Calculated properties

- Mn7SiO12 [I41/acd]: BLYP ΔE_f -1.92 eV per atom [measured: formation enthalpy -4260 kJ/mol, or -2.2076 eV/atom (braunite, 298.15 K)]
- antiferroelectric orthorhombic lead hafnate: RPBE V/N 14.9 Å3/atom [measured: volume 14.10 Å³/atom (100 K, diffraction)]
- Fe3Al2Si3O12 [Ia-3d]: optB86b-vdW μ_spin(Fe) 3.45 μ_B
- rhombohedral neodymium aluminate: r²SCAN+D3 V/N 10.5 Å3/atom [measured: volume 10.69 Å³/atom (diffraction)]
- tetragonal bismuth oxychloride, structure relaxed with r2SCAN+rVV10: G0W0@r²SCAN calculated VBM–CBM gap 4.05 eV [measured: band gap 3.29 eV (powder, optical absorption edge)]
- zircon-type holmium orthovanadate: vdW-DF-cx elastic stiffness constant C33 321 GPa, elastic stiffness constant C44 47.2 GPa, elastic stiffness constant C66 17.8 GPa [measured: C33 310.5 GPa, C44 48.5 GPa, C66 16.07 GPa]
- CsInTe2 [C2/c]: r²SCAN+rVV10 lattice parameter a 12.387 Å, cell length b 12.387 Å, cell length c 18.161 Å, β angle 99.83 deg
- Magnéli phase V5O9 [P-1]: r²SCAN0 lattice parameter a 5.478 Å, cell length b 6.908 Å, cell length c 8.387 Å, interaxial angle alpha 70.83 deg, β angle 74.58 deg, γ 72.23 deg [measured: a = 5.467, b = 7.007 Å (X-ray diffraction, on the paper's own axes)]
- AlSb [F-43m]: MS2 elastic stiffness constant C33 85.4 GPa, elastic stiffness constant C44 40.6 GPa, elastic stiffness constant C66 40.6 GPa [measured: C44 40.76 GPa (single crystal, 298 K)]
- rutile-type manganese(II) fluoride: LDA (remark: without LO-TO splitting) highest optical phonon frequency at Γ 468 cm^-1 [measured: highest zone-centre phonon 476 cm⁻¹ (rutile, single crystal, 298 K, B2g, highest Raman-active mode; infrared modes not listed, Raman scattering)]
- tetragonal scheelite bismuth vanadate: HSE06 calculated VBM–CBM gap 3.41 eV
- Ag1 I2 O8 V1 [Pccn]: revPBE+D3 lattice parameter a 10.803 Å, cell length b 17.511 Å, cell length c 14.186 Å
- monoclinic arsenic telluride: PBE+D3 bulk modulus 34 GPa [measured: bulk modulus 24 GPa (powder, high-pressure X-ray diffraction)]
- calcium gallate [Pna21]: RPBE (remark: of the electrons alone, at long wavelengths) real part of the refractive index 1.86, Δn 0.0462 [measured: CaGa2O4 (phase not stated): refractive index 1.751 (at 589 nm, least principal value)]
- CsInCl3 [I4/m]: HSE06+D3 V/N 31.2 Å3/atom
- iridium disulfide [Pnma], at the r2SCAN geometry: GLLB-SC calculated VBM–CBM gap 0.96 eV [measured: optical gap 0.9 eV (300 K, direct)]
- Nb4AlC3 MAX phase: optB86b-vdW ΔE_f -0.64 eV per atom
- Cd1 Cs2 Ge3 S8 [P212121], structure relaxed with r2SCAN+rVV10: PBE0 calculated VBM–CBM gap 4.13 eV [measured: band gap 3.38 eV (orthorhombic)]
- 1T-titanium disulfide: r²SCAN+D4 V/N 19.5 Å3/atom [measured: volume 18.96 Å³/atom (diffraction)]
- rock-salt EuS [Fm-3m]: r²SCAN+D4 bulk modulus 56 GPa [measured: bulk modulus 60 GPa]
- stibnite antimony trisulfide [Pnma]: r²SCAN+rVV10 lattice parameter a 11.479 Å, cell length b 3.842 Å, cell length c 11.214 Å [measured: a = 11.305, b = 3.836, c = 11.223 Å (225 K, diffraction, on the paper's own axes)]
- chalcopyrite zinc tin arsenide: r²SCANh Debye temperature θ_D 292 K [measured: Debye temperature 271 K (chalcopyrite, calorimetric, 0 K value, low-temperature specific heat)]
- Cl1 O8 Pb2 Se2 V1 [P21]: r2SCAN ΔE_f -1.47 eV per atom
- D022 vanadium trialuminide: PBE ΔE_f -0.29 eV per atom [measured: formation enthalpy -111 kJ/mol (at 298 K, by calorimetry)]